Computed values

α-MoB
functional: RPBE//rev-vdW-DF2
remark: not checked against measurements
formation energy: -0.51 eV/atom
measured: formation enthalpy -103.9 kJ/mol (powder, 298 K)

thermal ALD of Al3Ti on Al-terminated Al3Ti(110) from Ti(CH3)2Cp2, then Al(CH3)2Cl, then H2, doses: 10 Pa for 2 s then 100 Pa for 10 s then 100 Pa for 10 s, with 5 s purges
functional: a mean-field microkinetic model on optB88-vdW//rev-vdW-DF2 (worse than guessing on published processes)
remark: this model missed its lab check; the model has no sink for the precursor's carbon, so any that stays limits growth; saturation is unsure, as dense layers rebuild the surface; the cycles deposit an excess of the co-reactant's metal, with solid C favoured; the co-reactant alone keeps depositing its own metal
net Al growth per cycle (400 °C): 15 atoms/nm²
net Ti growth per cycle (400 °C): 0.00 atoms/nm²

gas-phase reaction RhCp(chd) → Rh(chd) + Cp, chd: 1,3-cyclohexadiene
functional: CCSD(T)//PBE0-D3(BJ)
remark: not checked against measurements; a structure keeps a stray imaginary mode
bond dissociation enthalpy at 298 K: 474.1 kJ/mol

amorphous In-Zn oxide (In:Zn = 2:1), H atom (neighbours Zn at 1.80 Å (which has 4 O), In at 2.29 Å (5 O), In at 2.41 Å (4 O); nearest O at 2.33 and 2.47 Å) with the most spin in its sphere at an O vacancy holding two H (charge +1; as two H on metals; the missing O was bonded to 3 In and 1 Zn; nearest metals In at 2.2 Å, In at 2.2 Å, In at 2.5 Å, Zn at 2.6 Å and In at 3.3 Å)
functional: LAK on r2SCAN geometries
remark: a learned potential made the glass; the structure isn't a minimum in HSE06; this form is never the stable one in HSE06
isotropic ¹H hyperfine coupling: 766 MHz
principal ¹H hyperfine value (smallest in size): 763 MHz
principal ¹H hyperfine value (middle in size): 766 MHz
principal ¹H hyperfine value (largest in size): 768 MHz

surface reaction CH₂NH₂_ads → CHNH₂_ads + H_ads on IrAl(110), Al/Ir termination
functional: RPBE//rev-vdW-DF2
activation barrier from the adsorbed reactant: 0.65 eV

bare Ru(0001) versus methylated amorphous SiO₂ (a model of SiOCH), with 2.8 Si-CH₃ and 1.4 OH per nm², initial uptake of bis(ethylcyclopentadienyl)ruthenium after the inhibitor butanoic acid (100 Pa; a full layer wherever it stays), precursor pressure of 10 Pa
functional: transition-state theory on rev-vdW-DF2//r2SCAN+rVV10 (no better than guessing on published processes)
remark: this method missed its lab check on sticking probabilities; first steps on ideal surfaces, not a film's selectivity; one patch of a glass that a learned potential made; the slab may have a lower form; this approach missed its lab check on selectivity; uptake on Ru(0001) is rough
log10 of the uptake rate on Ru(0001) over that on SiOCH (150 °C): -22.2

amorphous Al₂O₃ surface bearing 7.2 OH groups per nm², reaction PH2(tBu) → C4H10P* + H* (by P-H scission, with the H going to the surface's O; PH2(tBu) = (tert-butyl)phosphine), 10 Pa gas pressure, 1.11 nm² cell
functional: transition-state theory on optB88-vdW//r2SCAN+rVV10
remark: r2SCAN+rVV10 missed its lab check on sticking probabilities; a lower path may exist; one patch of a glass that a learned potential made; the slab has a lower form
Arrhenius activation energy of the reaction from the adsorbed state (250 °C): 1.70 eV
log10 of the rate constant of the reaction from the adsorbed state in s⁻¹ (250 °C): -3.3
log10 of the reverse rate constant in s⁻¹ (250 °C): 8.4
log10 of the forward rate per site in s⁻¹, ignoring the reverse reaction (250 °C): -7.4

the gas-phase dissociation ZnEt(OMe) → ZnEt + OCH3
functional: PBE0-D3(BJ)//ωB97X-D3(BJ)
remark: not checked against measurements
bond dissociation energy at 0 K: 3.43 eV

GaAs (F-43m) with Ge on 1.56% of the As sites (3.4×10²⁰ cm⁻³), periodic array of neutral dopants, at the undoped r2SCAN lattice
functional: DFT (r2SCAN)
remark: not checked against measurements
change from spin-orbit coupling in the Fermi level's depth in the band (undoped host with as many holes in rigid bands): 0.086 eV

aqueous [Sc(H3SiO4)(H2O)5]²⁺, octahedral, singlet, ligand bound by 1 O, protonated at O ×3; ligand, in any protonation state: silicate
functional: ωB97M-V/SMD//B3LYP-D4 with 12 explicit outer waters
total intrinsic atomic orbital charge on the outer waters: 0.75 e

Mo3Si (Pm-3n), Si on Mo's site paired with one Mo vacancy
functional: PBEsol + transition-state theory with r2SCAN vibrations
remark: the same calculation in r2SCAN missed its lab check on diffusion in compounds
log10 of the defect's own diffusion coefficient in cm²/s at 300 °C: -17.7

Ag atom dissolved interstitially in amorphous Ru₅₀Ta₅₀, relaxed from the largest voids, site-averaged
functional: DFT (r2SCAN)
remark: not checked against measurements; a learned potential made the glass
solution energy (against bulk Ag): 1.57 eV

ionizing collision of an electron with a free SnHI₂ molecule producing SnHI + I⁺ + 2e
functional: CCSD(T)//ωB97X-D3(BJ)
remark: not checked against measurements
thermochemical threshold energy at 0 K: 11.54 eV

Ga-substituted Al₀.₇₅Sc₀.₂₅N in the rocksalt structure (Ga cation-site fraction 8.33%), fully relaxed Al₃₂Sc₁₂Ga₄N₄₈ supercell, one special quasi-random structure
functional: r2SCAN+rVV10
remark: the same calculation in HSE06 missed its lab check
calculated band gap (counting any defect levels): 2.26 eV

beta-NiAl, substitutional vanadium impurity at the Al site
functional: DFT (r2SCAN)
remark: not checked against measurements
relaxation volume: 1.0 Å³
slope of the formation energy with tensile biaxial strain in the (001) plane: -8 meV/%
slope of the formation energy with tensile strain under uniaxial stress along [100]: -2 meV/%

SiH₂CH₃/HfSi(210) adsorption system (Si-terminated surface, crystal axes chosen so that b < c < a)
functional: r2SCAN+rVV10//rev-vdW-DF2
remark: the same calculation in rev-vdW-DF2 missed its lab check
formation energy (against CH4(g), SiH4(g) and H2(g)): -0.95 eV

pristine ruthenium (0001) substrate, surface Ru atom (bonded to 9 Ru, and to Cl of the adsorbate; level with the adsorbate-free surface's top heavy atom; one of 3 alike) beside reacted SiHCl3 (split into Cl2Si (on Ru), H (on Ru) and Cl (on Ru)), surface coverage 0.99 nm⁻²
functional: PBEsol ΔSCF on r2SCAN+rVV10 geometries
remark: its lab check passed, but had no case like this; other products may be lower
core-level Ru 3d5/2 binding energy (from the Fermi level, calibrated to one measured line): 279.78 eV
core-level Ru 3d5/2 binding-energy shift (relative to the substrate's own line): -0.22 eV

ZB Al₀.₈₃Sc₀.₁₇N containing 8.33% gallium (cation basis), fully relaxed Al₃₆Sc₈Ga₄N₄₈ supercell, one special quasi-random structure
functional: DFT (LDA)
lattice constant a: 4.428 Å

isolated neutral S–Ti atom pair, different orbitals for different spins, lowest state found
functional: scalar-relativistic Hartree-Fock
remark: unlike r2SCAN's
net number of unpaired spins (1.4 Å apart): 0.00

amorphous indium gallium zinc oxide with an atomic ratio of In:Ga:Zn = 4:1:1, hydroxyl's O at interstitial H (charge +1)
functional: r2SCAN with a full core hole
remark: such values missed their lab check; a learned potential made the glass; some sites aren't minima in HSE06; some sites include a lasting rearrangement of the glass
onset of the O K-edge absorption (where the cross-section reaches 0.25 Mb, with 1 eV broadening, calibrated to ZnO's measured peak, mean over the 5 sites where it's bonded to 3 In): 533.30 eV
centroid of the O K-edge absorption (over 528 to 548 eV, with 1 eV broadening, calibrated to ZnO's measured peak, mean over 16 sites): 539.36 eV
centroid of the O K-edge absorption (over 528 to 548 eV, with 1 eV broadening, calibrated to ZnO's measured peak, lowest of 16 sites): 538.94 eV
centroid of the O K-edge absorption (over 528 to 548 eV, with 1 eV broadening, calibrated to ZnO's measured peak, highest of 16 sites): 539.90 eV
scatter (1σ) of the centroid of the O K-edge absorption (over 16 sites): 0.26 eV
centroid of the O K-edge absorption (over 528 to 548 eV, with 1 eV broadening, calibrated to ZnO's measured peak, mean over the 3 sites where it's bonded to 2 In): 539.27 eV

polar orthorhombic (Pca21) ZrO2 with Ca on 3.12% of the cation sites and compensating vacancies on 1.56% of the O sites, (111) film at +1% biaxial strain, one quasi-random Zr31CaO63 cell, lowest unconstrained path found for polarization reversal in 32 formula units
functional: DFT (r2SCAN)
remark: not checked against measurements
switching barrier: 22.3 meV per formula unit

AlN, substitutional Pt impurity at the Al site, chemical potentials referenced to the elemental phases
functional: hybrid DFT (HSE06)
remark: a hybrid suits this metal reservoir poorly; not checked against measurements
formation energy with Fermi level at valence band top (charge -2): 14.09 eV
formation energy with Fermi level at valence band top (charge -3): 18.40 eV

amorphous indium gallium zinc oxide with an atomic ratio of In:Ga:Zn = 1:4:1, O atom (bonded to 3 In; 2.80 Å from the defect) at interstitial H (charge +1; as a hydroxyl; nearest metals Ga at 2.4 Å, Ga at 2.5 Å, Ga at 2.6 Å, Ga at 2.6 Å and In at 2.7 Å)
functional: LAK on r2SCAN geometries
remark: such values missed their lab check; a learned potential made the glass
quadrupole coupling C_Q of ¹⁷O: 5.70 MHz

OH-terminated α-cristobalite SiO₂(101), 4.9 single SiOH/nm², reaction O-Ru(C5H5)(CO)2* + H2O → O-Ru(OH)(CO)2* + CpH (co-reactant's ligand exchange; following O-H* + RuCpEt(CO)2 → O-Ru(C5H5)(CO)2* + C2H6; the grafted Ru is bonded to one O of the surface), 1.63 nm² surface cell
functional: rev-vdW-DF2//r2SCAN+rVV10
remark: r2SCAN+rVV10 missed its lab check on barriers
activation barrier (from the adsorbed state): 1.61 eV
transition-state energy (relative to the separated reactants): 0.98 eV
reverse barrier (from the adsorbed products): 0.39 eV
overall barrier (largest rise from any state to a later one, desorption included): 2.89 eV

C15 ScNi₂, crystal structure from r2SCAN
functional: PBEsol + Boltzmann transport with a constant mean free path
remark: the same calculation in r2SCAN missed its lab check
apparent carrier density from the size of the mean Hall coefficient at 295 K: 7.97 ×10²² cm⁻³
Hall mobility at 295 K per nm of mean free path: 0.542 cm²/(V s)

ZrO₂ (Pca2₁) doped with Ce at 6.25% of the cation sublattice, unstressed, a single quasi-random Zr₃₀Ce₂O₆₄ supercell, uniform P reversal in which polar and spacer layers trade places
functional: DFT (r2SCAN)
remark: the same calculation in r2SCAN+rVV10 missed its lab check; real films switch at far lower fields
intrinsic coercive field from the path's steepest slope (forward): 8.7 MV/cm
intrinsic coercive field from the path's steepest slope (backward): 8.7 MV/cm

Si₂N₂O (Cmc2₁, #36), O–vacancy defect pair (O_N–V_Si), 0 charge state, S = 1/2, symmetry close to C1
functional: PBEsol on HSE06 geometries
net spin on all the N atoms: 0.86 electrons
net spin on all the O atoms: 0.08 electrons
net spin on all the Si atoms: 0.06 electrons

Ti substituting for Si at the (112)[1-10] symmetric tilt grain boundary in C11b WSi2, substituting for Si on the boundary plane, one solute atom per 0.82 nm²
functional: DFT (r2SCAN)
remark: not checked against measurements; the solute relaxes over 1 Å off that site
segregation energy from a substitutional site in bulk WSi2 (negative if bound): -1.44 eV

AB-type thermal ALD of Mo on the Mo(321) substrate (A = Mo(N(CH₃)₂)4, B = HCOOH), doses: 10 Pa for 2 s then 100 Pa for 10 s, with 5 s purges
functional: a mean-field microkinetic model on RPBE//rev-vdW-DF2 (worse than guessing on published processes)
remark: this model missed its lab check; every site acts as a step edge in the model; the model has no sink for the precursor's carbon, so any that stays limits growth; saturation is unsure, as dense layers rebuild the surface; no growth of Mo, with solid Mo4O11 favoured; that may be false, as this functional puts deposition too far uphill
net Mo growth per cycle (300 °C): 0.00 atoms/nm²
net Mo growth per cycle (400 °C): 0.00 atoms/nm²

Cu2O (Pn-3m), P on O's site
functional: hybrid DFT (HSE06)
remark: not checked against measurements
zero phonon line (electron capture at charge 0): 1.33 eV
relaxation energy (electron capture at charge 0): 0.18 eV
mean phonon energy (electron capture at charge 0): 31 meV
lower bound on the Huang Rhys factor (electron capture at charge 0): 5.9
classical barrier to nonradiative capture (electron capture at charge 0): 1.80 eV
emission peak if radiative (electron capture at charge 0): 1.15 eV

aqueous cleavage of the Si-As bond of SiH2(OH)-AsH2 (a cluster model of arsenic-doped silicon) by F⁻, 3 additional explicit water molecules, 1 M etchant, associative mechanism
functional: ωB97M-V/C-PCM//B3LYP-D4
remark: this method missed its lab check
Gibbs energy of the reactant complex relative to the separated reactants (25 °C): 20.1 kJ/mol
Gibbs energy of the first transition state relative to the separated reactants (Si-F forms, 25 °C): 36.3 kJ/mol
Gibbs energy of the first intermediate relative to the separated reactants (adduct, 25 °C): 11.6 kJ/mol
Gibbs energy of the second transition state relative to the separated reactants (Si-As breaks, 25 °C): 15.4 kJ/mol
Gibbs energy of the second intermediate relative to the separated reactants (with the bond broken and a new group on the center, 25 °C): 3.5 kJ/mol
Gibbs energy of the third transition state relative to the separated reactants (H transfer, 25 °C): 9.4 kJ/mol

amorphous Si3N4 with 4.3 NH2 and 4.3 NH per nm², surface N atom (bonded to 2 H and Si, and to Cl of the adsorbate; 0.9 Å below the adsorbate-free surface's top heavy atom) beside intact adsorbed Cl2, coverage 0.86 per nm²
functional: r2SCAN on r2SCAN+rVV10 geometries
remark: one small patch, and a learned potential made the glass; the surface is metastable, as it has a lower form
Bader charge of N (ground state): -1.36 e
Bader charge of N (with the core hole, counting its charge): -1.35 e